DFT results

## Ga5FeHf (P4/mmm)
vdW-DF-cx results
DOS near EF (about ±0.2 eV): 0.382 states/eV per atom

## Ca2Al3InO8 (Pm)
rMS-RPBEl results
formation energy: -2.58 eV/atom

## HgF (I4/mmm), at 2 GPa
r²SCAN+D3(BJ) results
remark: without LO-TO splitting
top zone-centre optical mode: 338 cm^-1

## TiZr2HfO8 (P-42m), +1% biaxial strain in the (100) plane
PBEsol results
calculated bandgap: 3.40 eV

## AlGaIn2N4 (P-42m), -3% biaxial strain in the (001) plane
PBEsol results
atomic volume: 12.7 Å3/atom

## RuAsTe (P21/c), +5.4% shear strain between [100] and [010]
BEEF-vdW results
E_strained − E_unstrained: 16.65 meV per atom
stress in shear: 4.777 GPa

## Al2LaMg (P4/mmm)
r2SCAN results
formation energy: -0.25 eV/atom

## ZnNa2GeTe4 (I-4)
PBEsol results
remark: doubtful
average ε∞: 7.620
direction-averaged n(0): 2.760

## Pb4O2SBr2 (C2/m)
MS-PBEl results
direction-averaged hole mass mh (harmonic mean): 1.401 mₑ

## BiAlO3 (C2/m)
evGW0@r²SCAN results
calculated bandgap: 4.18 eV

## Li2RbKI4 (Amm2)
PBEsol+D3 results
me*: 0.32 mₑ

## Ag4NiCo (P4/mmm)
TM results
magnetic moment: 0.33 μ_B/atom

## lithium thiogallate (I-42d)
SevenNet-l3i5+D3(BJ) (machine-learned potential) results
atomic volume: 19.4 Å3/atom
lab value: LiGaS2 (Pna21): volume = 19.90 Å³/atom (diffraction)

## Ba2La2AsP (Imma)
r2SCAN results
DOS near EF (about ±0.4 eV): 0.856 states/eV per atom

## Zn3CdS2Te2 (R3m)
PBEsol results
formation energy: -0.49 eV/atom

## GaCd2AuTe4 (I-42m)
r2SCAN results
lowest optical phonon frequency at Γ (imaginary shown as negative): 22.73 cm^-1

## perovskite KTO, +1.2% shear strain between [001] and [110]
HLE16 results
average ε∞: 5.524
direction-averaged n(0): 2.350
lab value: unstrained KTaO3 (Pm-3m): electronic permittivity = 4.592, refractive index = 2.152 (single crystal, refractive index at 1539 nm)

## Ag4C2S3O3 (Pm)
LDA results
me*: 0.80 mₑ

## calcium bismuthide (P-3m1)
PBEsol results
formation energy: -0.87 eV/atom
lab value: formation enthalpy = -448 kJ/mol (La2O3 type (D5_2), 298 K)

## NbIr3 (R-3m)
r2SCAN results
C33: 695.1 GPa
C44: 204.3 GPa
highest phonon frequency at q = 0 for the cell used in the calculation: 218.6 cm^-1
νH: 0.230
vL (polycrystal): 5.855 km s⁻¹
speed of sound (shear waves, polycrystal): 3.466 km s⁻¹

## Mo5Ti (P-1)
HSE12s results
calculated bandgap: 0.00 eV

## Cs2NaLiSe2 (P-4m2)
PET-MAD-S 1.6 (machine-learned potential) results
shear modulus (VRH average): 10.77 GPa
VRH Young's modulus: 27.47 GPa
C11: 36.14 GPa
C12: 10.41 GPa
C13: 15.23 GPa
C33: 29.87 GPa

## Rh6MgSi4 (P-6m2)
vdW-DF-cx results
formation energy: -0.79 eV/atom

## SrTa2Si2C (P4/mmm), on the lattice of SrMo2Si2C
PBEsol results
300 K lattice-scattering resistivity in the basal plane: 39.63 micro-ohm cm
c-axis electron-phonon resistivity at 300 K: 70.43 micro-ohm cm
e-ph coupling constant: 0.420
electron MFP at 300 K: 6.076 nm

## Au6NbTa3 (Amm2)
r2SCAN results
crystal density: 17.35 g/cc
avg. NN distance rNN: 2.870 Å
a-axis length: 4.110 Å
unit-cell edge length b: 4.112 Å
c-axis lattice parameter: 20.58 Å
average nearest-neighbor distance around Nb (CN = 12): 2.897 Å

## Zn5RhCa (P4/mmm)
HSE06 results
atomic volume: 18.8 Å3/atom

## AlCd2AgTe4 (I-42m), at 1.5 GPa
r2SCAN results
remark: without LO-TO splitting
top zone-centre optical mode: 311 cm^-1

## ZrKPO5 (C2/c)
r2SCAN results
remark: doubtful
direction-averaged hole mass mh (harmonic mean): 0.831 mₑ

## Na2GeN2 (I4/mmm), +0.75% biaxial strain in the (100) plane
HSEsol results
lowest optical phonon frequency at Γ (imaginary shown as negative): 97.47 cm^-1

## TaHf2CN (R3m), on the lattice of Hf2ZrCN
r2SCAN results
product of resistivity and electron mean free path along the c direction: 18.92 10⁻¹⁶ Ω m²

## C2H6Zn (P21/c), at 1.5 GPa
rVV10 results
atomic volume: 8.6 Å3/atom

## Al7ZnSr2 (P-4m2)
r2SCAN results
electron-phonon resistivity at 300 K: 18.8 micro-ohm cm